Calculations on Tl2SrBa2AsP3 (space group Cm, monoclinic) with r²SCAN+D3(BJ) yield a formation energy of -0.83 eV per atom.

Calculations on TiHf2S5Se (space group Cm, monoclinic) with vdW-DF-cx (remark: doubtful: it includes the strain energy of another functional's geometry) yield a formation energy of -1.67 eV per atom.

Calculations on VZr3C2N2 (space group R-3m, rhombohedral) with PET-OMat-S (machine-learned potential) (remark: not the ground state) yield a formation energy of -1.13 eV per atom.

With rVV10, we obtain for TiSn2Te6 (space group C2/m, monoclinic) a formation energy of -0.26 eV per atom.

With DFT (PBEsol), we obtain for Cd6S5Se (space group P31m, trigonal) a formation energy of -0.63 eV per atom.

Calculations on InBiSb2Se6 (space group R3m, rhombohedral) with r²SCAN+D3(BJ) yield a formation energy of -0.41 eV per atom.

With BEEF-vdW, we obtain for ZrCu4Te4 (space group I-42m, tetragonal) a formation energy of -0.32 eV per atom.

With optB88-vdW, we obtain for NbW2Ta2 (space group I4mm, tetragonal) (remark: doubtful: it includes the strain energy of another functional's geometry) a formation energy of -0.08 eV per atom.

Calculations on MgRbSbI6 (space group P312, trigonal) with MACE-MPA-0 (machine-learned potential) yield a formation energy of -1.01 eV per atom.

With r²SCAN+SOC, we obtain for W3Ta2Ti (space group P4/mmm, tetragonal) a formation energy of -0.01 eV per atom.

With TM, we obtain for SrSiN2 (space group I-42d) a formation energy of -1.25 eV per atom.

Calculations on B2 CaO with RPA@r²SCAN yield a formation energy of -2.73 eV per atom. Measurements on CaO (Fm-3m) find a formation enthalpy of -635 kJ/mol (298 K, Kubaschewski thermochemical tables).

With hybrid DFT (HSE06), we obtain for Pd2LaMg (space group R-3m, rhombohedral) (remark: doubtful: it includes the strain energy of another functional's geometry) a formation energy of -0.90 eV per atom.

Calculations on Cd4SSeTe2 (space group Cm, monoclinic) with hybrid DFT (HSE06) yield a formation energy of -0.65 eV per atom.

With r²SCAN+D3(BJ)-ATM, we obtain for AlZn3ScO6 (space group R3m, rhombohedral) a formation energy of -2.53 eV per atom.

Calculations on In2BiRbCl6 (space group R3, rhombohedral) with DFT (PBEsol) yield a formation energy of -1.14 eV per atom.